First-principles data

formula & space group & system & lab value & method & result \\
\hline
tetragonal ordered W₀.₇₅Mo₀.₂₅O₃ & #99 & +2% biaxial strain in the (001) plane & - & HSE06@PBE & computed smallest direct gap 1.768 eV \\
tetragonal TiVO₄ & #119 & -2.4% uniaxial strain along [001] & - & MACE-MPA-0 (machine-learned potential) & volume 11.5 Å³ per atom \\
GaAlBi2 & P3m1 & - & - & GGA-PBE & density of states within about 0.2 eV of the Fermi level 0.038 states/eV per atom \\
trigonal AgCu₂Sb & #156 & - & - & GGA-PBE & volume 17.7 Å³ per atom \\
fluorite-type CoSi2 & Fm-3m & +1% uniaxial strain along [111] & unstrained CoSi2 (Fm-3m): volume 12.87 Å³/atom (diffraction) & r²SCAN & volume 12.6 Å³ per atom \\
Nb₇Ni₆ mu phase & - & - & - & CHGNet 0.3.0 (machine-learned potential) & volume 14.7 Å³ per atom \\
monoclinic K₂Hg₃Ge₂Te₈ & #5 & - & - & GGA-PBE & hole mass (harmonic mean over directions) 0.800 m_e \\
CuPt-ordered InP₀.₅As₀.₅ & - & -1% uniaxial strain along [0001] & - & GGA-PBEsol & mean transverse strain 0.233 % \\
tetragonal Sr₂AlNbO₆ & #123 & -3% biaxial strain in the (100) plane, other dimensions held & - & B3LYP & computed smallest direct gap 2.579 eV \\
rhombohedral ZnGeAs₂ & #160 & - & ZnGeAs2 (I-42d): volume 22.40 Å³/atom (diffraction) & GGA-PBE & volume 23.7 Å³ per atom \\
monoclinic InGaPAs & #8 & -3% biaxial strain in the (001) plane & - & PBE+D4 & computed band gap 0.22 eV \\
orthorhombic ordered Ta₀.₅Nb₀.₅N & #44 & -1.5% biaxial strain in the (001) plane & - & LDA & computed band gap 0.20 eV \\
trigonal RuRhCo₈ & #156 & - & - & MACE-MPA-0 (machine-learned potential) & formation energy 0.07 eV per atom \\
orthorhombic MgCo₃Ni₃Sn₆ & #35 & +0.8% biaxial strain in the (001) plane & - & GGA-PBEsol & density of states within about 0.4 eV of the Fermi level 0.603 states/eV per atom; spin polarisation near the Fermi level -7.21 %; largest spin moment on one atom 0.475 μB; energy relative to the unstrained cell 1.467 meV/atom; mean in-plane stress, positive in tension 1.954 GPa \\
monoclinic Sc₂AlN₃ & #12 & C2/m order with 44% unlike pairs & - & GGA-PBEsol & computed band gap 0.32 eV \\
orthorhombic Zr₂HfN₃ & #71 & on the lattice of Zr2TiN3 & - & GGA-PBEsol & density of states within about 0.2 eV of the Fermi level 0.308 states/eV per atom \\